Computed values

okayamalite (B₂Ca₂O₇Si) / DFT-PBEsol / average volume per atom: 10.1 Å³ per atom; vs expt.: volume = 10.19 Å³/atom (diffraction)